First-principles data

ZrNbVGe6 (P2) by DFT-r2SCAN -> cell volume per atom 16.2 Å^3/atom
Ti5WCo4 (P4/mmm, no. 123), (110) face, film 8.5 angstroms in thickness by DFT-HSE06 (remark: doubtful: it includes the strain energy of another functional's geometry) -> surface energy γ 2.09 J m-2
Na2ThP2 (P-3m1, no. 164), (10-11) face, film 10.1 angstroms in thickness by DFT-r2SCAN -> VBM depth below vacuum 3.60 eV
Hf3Zr3IrSb2 (P31m), neutral Hf vacancy, 27-atom cell, from the pure elements by DFT-r2SCAN -> defect formation energy 2.73 eV
AgAlS2 (P3m1), Na substituting for Ag, 11.1% Na by evGW@r2SCAN -> calculated largest gap near E_F 3.146 eV, calculated E_LUMO − E_HOMO 3.146 eV [lab value: undoped AgAlS2 (I-42d): band gap = 3.19 eV (single crystal, 300 K, thermoreflectance)]
D0c Pt3Al, Na atom occupying an Al lattice site, site fraction 1/8 by DFT-r2SCAN -> lattice constant a 5.517 Å, unit-cell parameter c 7.778 Å, average distance from the dopant site to its 12 nearest neighbors 2.807 Å, relative change in mean atomic volume 0.307 %
CuAg3Si2S2Se4 (P1, no. 1) by DFT-HSE06 -> formation energy per atom -0.40 eV atom⁻¹
Pb2AlTaO6 (Fm-3m, no. 225) by CAM-B3LYP -> calculated largest gap near E_F 6.664 eV, calculated E_LUMO − E_HOMO 6.664 eV